| formula | symmetry | case | functional | remark | result | experiment |
|---|---|---|---|---|---|---|
| NaMgAlO3 | C2/c | - | r2SCAN meta-GGA | - | enthalpy of formation -2.52 eV/atom | - |
| SrTaNb<sub>2</sub>O<sub>6</sub> | Amm2 | - | MACE-MPA-0 (machine-learned potential) | - | volume per atom 13.2 Å^3/atom | - |
| sphalerite-type cadmium(II) selenide | - | - | bond-order (force field) | - | volume per atom 27.6 Å^3/atom | CdSe (P63mc): volume = 28.05 Å³/atom (diffraction) |
| In3Al2P5 | I-4m2 | +2% biaxial strain in the (001) plane, other dimensions held | r2SCAN+D4 | - | theoretical E<sub>g</sub> 1.61 eV | In3Al2P5 (alloy, P63mc): band gap = 2.23 eV (nanostructure, 300 K, photoluminescence) |
| Li<sub>2</sub>AgNbO<sub>4</sub> | P-6m2 | - | GGA-PBEsol | - | volume per atom 12.7 Å^3/atom | - |
| ZrW<sub>2</sub>N<sub>3</sub> | I4/mmm | - | PET-OMat-S (machine-learned potential) | - | volume per atom 10.9 Å^3/atom | - |
| Mg<sub>2</sub>Zn<sub>3</sub>Cd<sub>3</sub>O<sub>8</sub> | Pm | - | GGA-PBEsol | - | direction-averaged hole mass m<sub>h</sub> (harmonic mean) 0.387 m0 | - |
| Hf<sub>3</sub>Zr<sub>2</sub>TiN<sub>6</sub> | Cm | - | GGA-PBE | - | near-Fermi-level density of states (DOS, window half-width ≈ 0.4 eV) 0.352 states/eV per atom | - |
| B<sub>6</sub>P (boron subphosphide) | R-3m | +1% (10-10) biaxial strain | HSE06@PBE | doubtful: the step to a band edge, which was taken from another method's bands, may not hold here | theoretical E<sub>g</sub> 3.47 eV | unstrained B6P (R-3m): band gap = 3.3 eV (300 K, indirect) |
| Cs<sub>2</sub>Ge<sub>2</sub>Cl<sub>3</sub>Br<sub>3</sub> | P-4m2 | at 0.5 GPa | GGA-PBE | - | volume per atom 32.4 Å^3/atom | - |
| AuPdSn2 | P-31m | - | MACE-MPA-0 (machine-learned potential) | - | enthalpy of formation -0.35 eV/atom | - |
| MnZnO<sub>2</sub> | Cm | - | rigid-ion Morse (force field) | doubtful: it relaxed to a cell whose proportions differ from the given one's by over 8% | B<sub>0</sub> 112 GPa | - |
| AgCuCoSn | F-43m | - | GGA-PBEsol | - | magnetic moment 0.12 μ_B/atom | - |
| ordered Ge<sub>0.625</sub>Si<sub>0.375</sub> | R3m | uniaxial strain ε = +1.5% along [0001] | DFT-LDA | - | direction-averaged hole mass m<sub>h</sub> (harmonic mean) 0.102 m0; elastic strain energy 2.373 meV/atom; uniaxial stress (+ tensile, − compressive) 2.323 GPa | - |
| Al<sub>3</sub>AsSb<sub>2</sub> | I-4m2 | - | PBE+D3 | - | transverse elastic wave velocity in the polycrystal 2.875 km/s; Debye characteristic temperature from elastic data 315.1 K | - |
| SiSn | P-6m2 | - | MACE-MPA-0 (machine-learned potential) | - | volume per atom 27.6 Å^3/atom | - |